According to PET-OMAD-S (machine-learned potential), IrRhCuGa (space group F-43m) (remark: without LO-TO splitting) has a top optical phonon of 226 cm⁻¹. According to DFT-HSE06, Mg4Bi2AsPO12 (space group Amm2) (at 3 GPa) has a calculated smallest direct gap of 5.003 eV. At the DFT-PBEsol level, NbWMo2Si8 (space group Pmmm) shows a bulk modulus of 212 GPa. According to DFT-PBEsol, Zn4S3Te (space group R3m) has a lowest optical phonon at the zone centre (negative if imaginary) of 39.26 cm⁻¹. At the DFT (LDA) level, YAg2Zn2 (space group I4/mmm) ((110) plane strained biaxially by -2.4%) shows a calculated band gap of 0.0 eV. At the DFT-r2SCAN level, GaPSSe3 (space group P1) (+1% biaxial strain in the (001) plane) shows an energy relative to the unstrained cell of 0.320 meV/atom and a mean in-plane stress, positive in tension of 0.196 GPa. At the PET-MAD-S 1.6 (machine-learned potential) level, CaRh2Sn2 (space group Fmmm) shows a highest zone-centre vibration of the computed cell of 229.4 cm⁻¹. Experiment gives unstrained MgTe (F-43m) a band gap of 3.67 eV (2 K). At the DFT-HSE06 level, magnesium telluride (MgTe) (space group Fm-3m) ((001) plane strained biaxially by +1.5%) shows a calculated smallest direct gap of 2.830 eV. At the r2SCAN-L level, TiCuGa2 (space group P4/mmm) shows a volume of 14 Å³ per atom. At the DFT (LDA) level, TiMo2SiC4 (space group P3m1) shows a density of states within about 0.2 eV of the Fermi level of 0.259 states/eV per atom. According to DFT-PBEsol, NbW2Pd3 (space group P4/mmm) has a resistivity at 300 K of 15 μΩ cm. At the rVV10 level, stannous bromide (SnBr2) (space group C2/m) shows a volume of 32 Å³ per atom. According to r2SCAN+rVV10, Sn2Ge2S2TeSe (space group Pm) has a calculated band gap of 0.9 eV. According to DFT-PBEsol, Ta2W2Al (space group I4/mmm) has a lowest optical phonon at the zone centre (negative if imaginary) of 96.08 cm⁻¹. According to HSE06+BSE, Mg2SrO3 (space group P-3m1) has a refractive index at 589 nm with excitons of 1.960. According to SevenNet-0 (machine-learned potential), Rb3ScBr6 (space group R-3) (remark: without LO-TO splitting) has a top optical phonon of 204 cm⁻¹. At the MACE-MPA-0 (machine-learned potential) level, Ba2Sb2O7 (space group Imma) shows an energy of formation of -2.2 eV per atom. At the DFT-PBEsol level, Al4P3Bi (space group R3m) shows a bulk modulus of 70 GPa. At the HISS level, ZrCuAl2 (space group P4/mmm) shows a density of states within about 0.2 eV of the Fermi level of 0.277 states/eV per atom, a mean Fermi velocity of 7.427 10⁵ m/s, a shear modulus (Hill average) of 81.05 GPa, a Young's modulus (Hill average) of 197.6 GPa, an elastic constant C11 of 199.3 GPa and an elastic constant C12 of 81.77 GPa. According to TM, KCN (space group Pmmn) has a volume of 22 Å³ per atom. According to PET-OMat-S (machine-learned potential), Cd4Al2AsPN8 (space group Pm) has a transverse speed of sound in a polycrystal of 3.406 km/s and an elastic Debye temperature of 482.9 K. At the DD-r2SCANH level, Ca2AgO6I (space group R3) (uniaxially strained by +1.5% along [1-100]) shows a calculated band gap of 4.1 eV. At the SCAN+rVV10 level, In2C3N6 (space group R32) shows a mean electron mass of 1.20 electron masses. At the DFT-HSE06 level, Pb6CdTe7 (space group I4/mmm) (remark: without LO-TO splitting) shows a top optical phonon of 133 cm⁻¹.